Calculated properties

At the PET-OMat-S (machine-learned potential) level, tetragonal LaNiRhSn2 (#129) (-1.5% (001) biaxial strain) shows a volume per atom of 21 Å³ per atom. According to BEEF-vdW, trigonal VWZn (#156) (-1% (11-20) biaxial strain) has a volume per atom of 15 Å³ per atom. At the DFT-HSE06 level, tetragonal Cd2GaLiS4 (#82) (+1.5% (001) biaxial strain) shows a volume per atom of 23 Å³ per atom. At the DFT-PBEsol level, tetragonal holmium monoselenide (HoSe) (#139) (uniaxially strained by +2% along [100]) (remark: doubtful) shows a volume per atom of 24 Å³ per atom. When unstrained HoSe (Fm-3m) is measured, the volume is 22.91 Å³/atom (diffraction). According to DFT-r2SCAN, In3AsSb2 (P-3m1) (P-3m1 order with 17% unlike pairs) has a volume per atom of 26 Å³ per atom. At the DFT-r2SCAN level, TaCo3B2 (P6/mmm) shows a volume per atom of 10 Å³ per atom. According to DFT-PBEsol, fcc cobalt has a volume per atom of 10 Å³ per atom. Experiment gives it a volume of 11.13 Å³/atom (291 K, diffraction). According to DFT-PBEsol, Ca4AuCu3 (Pmm2) has a volume per atom of 23 Å³ per atom.